{"compound": "LiBaInP2", "space_group": "P21/c", "method": "PBE", "cell volume per atom [Å^3/atom]": 25}
{"compound": "TaTe2", "space_group": "R3m", "method": "r2SCAN+rVV10", "cell volume per atom [Å^3/atom]": 27, "measured": "TaTe2 (C2/m): volume = 26.32 Å³/atom (diffraction)"}
{"compound": "CrNb₃N₄", "space_group": "Pm3̄m", "method": "PBE", "cell volume per atom [Å^3/atom]": 10}
{"compound": "Li₂LaNi₂", "space_group": "I4/mmm", "method": "r2SCAN+rVV10", "cell volume per atom [Å^3/atom]": 18}
{"compound": "CsMgFeS₃", "space_group": "Cmcm", "method": "r2SCAN+rVV10", "cell volume per atom [Å^3/atom]": 25}
{"compound": "KCr2O4", "space_group": "P21/m", "method": "r2SCAN", "cell volume per atom [Å^3/atom]": 13}
{"compound": "CeRu2P2", "space_group": "I4/mmm", "method": "r2SCAN", "cell volume per atom [Å^3/atom]": 16}
{"compound": "antifluorite K₂PtCl₆", "method": "HSEsol", "cell volume per atom [Å^3/atom]": 26, "measured": "volume = 25.00 Å³/atom (20 K, diffraction)"}
{"compound": "Li2MgF4", "space_group": "C2/m", "method": "r2SCAN+U", "cell volume per atom [Å^3/atom]": 10}
{"compound": "LiCu₂Sn", "space_group": "P6₃/mmc", "method": "r2SCAN", "cell volume per atom [Å^3/atom]": 15}
{"compound": "Na5LiO3", "space_group": "P-1", "method": "PBE", "cell volume per atom [Å^3/atom]": 14}
{"compound": "K₂(BF₄)F", "space_group": "P4̄2₁m", "method": "r2SCAN", "cell volume per atom [Å^3/atom]": 18}
{"compound": "NiTc2O8", "space_group": "P-3m1", "method": "r2SCAN+U", "cell volume per atom [Å^3/atom]": 16}
{"compound": "Mg(OH)2·H2O", "space_group": "Pc", "method": "r2SCAN+rVV10", "cell volume per atom [Å^3/atom]": 7}
{"compound": "Ce3Np2O10", "space_group": "R-3m", "method": "r2SCAN", "cell volume per atom [Å^3/atom]": 13}
{"compound": "Cs₃Mo₅S₁₀F₃", "space_group": "C2", "method": "r2SCAN+rVV10", "cell volume per atom [Å^3/atom]": 21}
{"compound": "LaPdAsO", "space_group": "P4/nmm", "method": "PBE", "cell volume per atom [Å^3/atom]": 19}
{"compound": "Sr₃MnNb₂O₉", "space_group": "P3̄m1", "method": "r2SCAN+U", "cell volume per atom [Å^3/atom]": 13}
{"compound": "Gd₂Bi₄O₉", "space_group": "P4₂/mcm", "method": "r2SCAN", "cell volume per atom [Å^3/atom]": 17}
{"compound": "Y₂Ir₅B₄", "space_group": "Fmmm", "method": "r2SCAN", "cell volume per atom [Å^3/atom]": 14}
{"compound": "Tl2Cu2GeTe4", "space_group": "Fmm2", "method": "HSEsol", "cell volume per atom [Å^3/atom]": 27}
{"compound": "beta-LiAg", "space_group": "Pm3̄m", "method": "PBE", "cell volume per atom [Å^3/atom]": 16, "measured": "volume = 15.90 Å³/atom (diffraction)"}
{"compound": "CaPt(OH)6", "space_group": "R3", "method": "r2SCAN+rVV10", "cell volume per atom [Å^3/atom]": 9}
{"compound": "AgLa2FeO6", "space_group": "P21/c", "method": "PBE", "cell volume per atom [Å^3/atom]": 13}